Crystal, Space group, observed, Method, Volume [Å³/atom]
magnesium metagermanate, R32, "MgGeO3 (C2/c): volume 10.88 Å³/atom (293 K, diffraction)", SevenNet-0 (machine-learned potential), 10.0
TaTiSi2, Immm, -, PET-OMat-S (machine-learned potential), 15.3
TiMo2SnS8, C2/m, -, GFN1-xTB (tight binding), 19.4
FeNi, P-6m2, FeNi (P4/mmm): volume 11.49 Å³/atom (diffraction), MACE-MPA-0 (machine-learned potential), 11.4
CrGe2S3, Immm, -, PET-OMat-S (machine-learned potential), 18.7
TiSn2SiO8, P3m1, -, DFT-r2SCAN, 24.2
α-lithium oxide, -, volume 8.19 Å³/atom (diffraction), DFT (LDA), 7.6
Hf2ZrO6, C222, -, DFT-r2SCAN, 24.7